Calculated properties

GGA-PBEsol run on Zn2GaAl3O8 (Cm), +2% uniaxial strain along [010] finished: E_strained − E_unstrained = 1.897 meV/atom, uniaxial stress σ (positive in tension) = 3.154 GPa
HSE06@PBE run on CsCl-type caesium bromide (Pm-3m) finished: theoretical smallest direct gap = 5.527 eV; vs observed: band gap 7.3 eV (CsCl type, mostly low-temperature values)
r²SCAN run on Hf2Zr2GeO10 (R-3m) (remark: doubtful: it includes the strain energy of another functional's geometry) finished: E_f = -3.15 eV per atom
PET-MAD-S 1.6 (machine-learned potential) run on B3 zirconium monocarbide finished: volume = 16.4 Å³ per atom; vs observed: ZrC (Fm-3m): volume 12.98 Å³/atom (298 K, diffraction)
DFT-LDA run on C54 TiSi2 (Fddd), +1.2% uniaxial strain along [100] finished: a-axis lattice constant = 4.792 Å, b-axis length = 8.128 Å, c lattice constant = 8.425 Å, calculated density = 4.212 g/cm³, average nearest-neighbor distance = 2.512 Å, shortest Si nearest-neighbour distance = 2.507 Å; vs observed: TiSi2 (Fddd): a = 4.8, b = 8.268, c = 8.552 Å (diffraction, on the paper's own axes); unstrained TiSi2 (Fddd): density 4.1 g/cm³
GGA-PBEsol run on copper monoselenide (Fm-3m) finished: density of states within about 0.2 eV of the Fermi energy = 0.515 states/eV per atom, ⟨vF⟩ = 8.317 10⁵ m/s
GGA-PBE run on low-cristobalite gallium orthophosphate finished: E_f = -2.10 eV per atom; vs observed: GaPO4 (trigonal, P3121): formation enthalpy -1413 kJ/mol
GGA-PBEsol run on In2BAlN4 (Pm) finished: theoretical band gap Eg = 0.85 eV